DFT results

PtCdPb in P4/nmm | SevenNet-l3i5 (machine-learned potential) | bulk modulus 72 GPa
CdAs in Pbca, (001) surface, 8.0 Å film | LDA | ionization potential 4.76 eV
TaSnS2 in P6_3/mmc, (11-20) surface plane, 8.2 Å thin film | GGA-PBEsol | work function 4.13 eV
SnMgO2 in P2_1/m, (010) surface plane, 3.5 Å thin film | r²SCAN (remark: doubtful: it includes the strain energy of another functional's geometry) | surface energy 0.85 J/m²
TiN, neutral H interstitial, 32-atom supercell | GGA-PBEsol | density of states within about 0.4 eV of the Fermi level 0.394 states/eV per atom
Mn2V2O7 in C2/m, F replacing O (4-fold site), 1 of 21 replaced | PBE0 | computed widest gap near the Fermi level 1.268 eV | computed gap between filled and empty levels 1.268 eV | net spin moment of the cell 31 μB | largest spin moment on one atom 3.997 μB [lab value: undoped Mn2V2O7 (beta, monoclinic thortveitite-like, C2/m): band gap 1.75 eV (powder, UV-vis diffuse reflectance)]
Ru2Pt in Immm, (010) surface plane, 3.8 Å thin film | SevenNet-l3i5 (machine-learned potential) | surface energy 1.86 J/m²
PbFCl-type ZrOS, (101) surface plane, 9.3 Å thin film | GGA-PBEsol | ionization potential 5.30 eV
chalcopyrite CuInTe2, (110) surface plane, 8.9 Å thin film | HSE03 | computed band gap 1.26 eV [lab value: bulk CuInTe2 (chalcopyrite, I-42d): band gap 0.98 eV]
sinoite (Si2N2O) | r²SCAN | lattice constant a 8.888 Å | lattice constant b 5.502 Å | lattice constant c 4.856 Å [lab value: a = 8.871, b = 5.491, c = 4.85 Å (diffraction, on the paper's own axes)]
ordered Sb2Se1.5Te1.5 in Pm | PBE+D3(BJ) | lattice constant a 7.191 Å | lattice constant b 4.147 Å | lattice constant c 9.973 Å | β of the conventional cell 103.8 °
ordered Bi2S0.5Se0.5Te2 in C2/m, 2D sheet, 1-layer | HSE06@PBE | computed band gap 1.44 eV